First-principles data

1. InAl3Sb4 (#115): PBEsol elastic stiffness c13 38.85 GPa, elastic stiffness c33 74.29 GPa, elastic stiffness c44 33.84 GPa, Poisson's ratio (Voigt–Reuss–Hill average) 0.279, Vickers hardness predicted by an empirical model 4.003 GPa, polycrystalline P-wave velocity 4.316 km/s
2. In2SiS (R-3m): RPA@r²SCAN ΔHf -0.09 eV per atom
3. Ta3Mo2Rh (P4/mmm): PET-OMAD-S (machine-learned potential) bulk modulus B 225 GPa
4. CrB4 (chromium tetraboride) (#71): MS-PBEl computed Eg 0.00 eV
5. RbScSe2 (#166): LDA computed Eg 1.24 eV
6. Si2Se (Cmcm), at 2 GPa: HSE06 (remark: doubtful) computed Eg 0.37 eV
7. Pb3Cl3I2Br (R3): r²SCAN+rVV10 ΔHf -1.22 eV per atom
8. Ruddlesden–Popper Sr4Ti3O10, (001)-plane biaxial strain: +1%, cell clamped out of plane: HSE06 computed Eg 3.27 eV; vs measured: Sr4Ti3O10 (I4/mmm): band gap 3.39 eV (film, 49.3 nm, in the basal plane, ellipsometry and reflectivity)
9. Sc9Hf2Zr (#71): HSEsol computed Eg 0.00 eV
10. CsOsF6 (cesium hexafluoroosmate(V)) (#166): r2SCAN lowest Γ-point phonon frequency excluding acoustic modes (imaginary reported as negative) -39.62 cm^-1
11. ZrS2 (zirconium disulfide) (#227): PBEsol volume per atom 22.7 Å³/atom
12. GeIBr2 (#12): RS-DDH computed minimum vertical band gap 4.562 eV
13. Zr2Pt2Se7Te (#156), uniaxially strained by +1.5% along [1-100], zero transverse strain: TM electronic DOS in a window of about ±0.4 eV centered on the Fermi energy 0.237 states/eV per atom
14. BaSn2F6 (#71): PET-MAD-S 1.6 (machine-learned potential) (remark: without LO-TO splitting) highest Γ-point phonon frequency 313 cm^-1
15. Sr2RhAl (#160): HSE06 electronic DOS in a window of about ±0.2 eV centered on the Fermi energy 0.502 states/eV per atom, Fermi velocity averaged over the Fermi surface 5.084 10⁵ m/s
16. VTaCSe2 (#156): HSE06+D3(BJ) computed Eg 0.00 eV
17. La3Sb2Te (P-3m1): SevenNet-0 (machine-learned potential) Hill shear modulus 22.06 GPa, Young's modulus E in the Hill approximation 58.17 GPa, elastic stiffness c11 84.34 GPa, elastic stiffness c12 35.55 GPa, elastic stiffness c13 43.91 GPa, elastic stiffness c33 65.90 GPa
18. Cd6SeS3Te2 (#5): HSE06 crystallographic density Dx 5.253 g/cm^3, average nearest-neighbour interatomic distance 2.620 angstrom, lattice parameter a 6.170 angstrom, unit-cell edge length b 18.35 angstrom, unit-cell parameter c 6.169 angstrom, cell angle beta (conventional cell) 90.00 deg
19. LiScRhP (#216): PBEsol+DMFT maximum long-time d-shell magnetic moment in the paramagnetic phase 0.025 μ_B, instantaneous d-shell moment (maximum over sites) 1.153 μ_B
20. V4B2SnGe (P-6m2): PET-MAD-S 1.6 (machine-learned potential) Hill shear modulus 107.1 GPa, Young's modulus E in the Hill approximation 259.1 GPa, elastic stiffness c11 262.2 GPa, elastic stiffness c12 70.85 GPa, elastic stiffness c13 104.9 GPa, elastic stiffness c33 253.0 GPa
21. Ta2O5 (tantala) (#59), [010] axis strained uniaxially by -1.5%: r2SCAN strain-induced change in total energy 2.491 meV per atom, uniaxial stress (+ tensile, − compressive) -3.846 GPa
22. In6GaP2As5 (#160): PET-OMAD-S (machine-learned potential) elastic stiffness c44 23.19 GPa, Poisson's ratio (Voigt–Reuss–Hill average) 0.297, Vickers hardness predicted by an empirical model 4.055 GPa, polycrystalline P-wave velocity 4.184 km/s, polycrystalline shear wave velocity 2.247 km/s, Debye temperature from elastic constants 250.1 K
23. Zn2Hg2SSeTe2 (Cmm2): sX-LDA computed minimum vertical band gap 0.448 eV
24. Nb3Co2Ga3 (#189): r2SCAN crystallographic density Dx 8.315 g/cm^3, average nearest-neighbour interatomic distance 2.591 angstrom, lattice parameter a 6.795 angstrom, unit-cell parameter c 3.025 angstrom, average distance from the Ga site to its 12 nearest neighbors 2.834 angstrom